Computed values

Formula  Symmetry  System  Theory  Remark  Cell volume per atom [Å³/atom]  experiment
CdHgSTe  P3m1  -0.8% biaxial strain in the (0001) plane  revPBE  -  32.3  -
Ge2Au2Te5  P-3m1, no. 164  P-3m1 order with 0% unlike pairs  PET-MAD-S 1.6 (machine-learned potential)  -  26.1  -
KTlTeCl6  P42/mmc, no. 131  at 4.5 GPa  PET-OMat-S (machine-learned potential)  -  25.4  -
Lu2AgTl  Fm-3m, no. 225  -  PET-MAD-S 1.6 (machine-learned potential)  -  23.5  -
Si2CGe  Cm, no. 8  -1% biaxial strain in the (010) plane  CHGNet 0.3.0 (machine-learned potential)  doubtful: it relaxed to a cell whose proportions differ from the given one's by over 8%  14.6  -
SeS  P2, no. 3  at 1.5 GPa  PET-OMat-S+D3(BJ) (machine-learned potential)  -  22.5  -
InGa2AlO6  Cm, no. 8  -  PBEsol  -  11.1  -
Ni4CuIn5  P4/m, no. 83  -  PBEsol  -  15.2  -
CoCuSbP  P3m1, no. 156  +2% biaxial strain in the (11-20) plane  RPBE  -  16.8  -
MoNi  R-3m, no. 166  -  PW91  -  13.6  -
MgGa2S2Se2  C2, no. 5  -  PET-OMat-S (machine-learned potential)  -  24.6  -
ordered Sn0.2Si0.8  Cm, no. 8  -  GFN1-xTB (tight binding)  -  23.7  -
zincblende HgTe  -  at 3 GPa  PET-OMat-S (machine-learned potential)  -  34.3  HgTe (F-43m) at ambient pressure: volume 33.70 Å³/atom (diffraction)
GeC5  P3m1, no. 156  +2.4% biaxial strain in the (0001) plane  GFN1-xTB (tight binding)  -  7.9  -
ordered Sn0.25Ge0.75  Cm, no. 8  -  MACE-MPA-0 (machine-learned potential)  -  26.1  -
Ta6VC7  Immm, no. 71  -  r2SCAN+rVV10  -  10.8  -
ordered PbTe0.5S0.5  P4/mmm, no. 123  -  PBEsol  -  29.9  -
Rb2VCS  P-6m2  -  PET-OMat-S (machine-learned potential)  -  24.6  -
Y3Ga2AlN6  Cm, no. 8  -  PBE  -  14.7  -
TiCo6Ge6  P6/mmm  -  PBEsol  -  12.5  -
Hg4SSe3  Cm  -  MACE-MPA-0 (machine-learned potential)  -  30.1  -
Ge4SSe2Te  Pm, no. 6  Pm order with 44% unlike pairs  rev-vdW-DF2  -  24.1  -
Ba4ScSbTa2O12  P4/mmm, no. 123  -  SevenNet-0 (machine-learned potential)  -  15.0  -
GaN  P-6m2, no. 187  -  rev-vdW-DF2  -  13.6  GaN (P63mc): volume 11.52 Å³/atom (diffraction)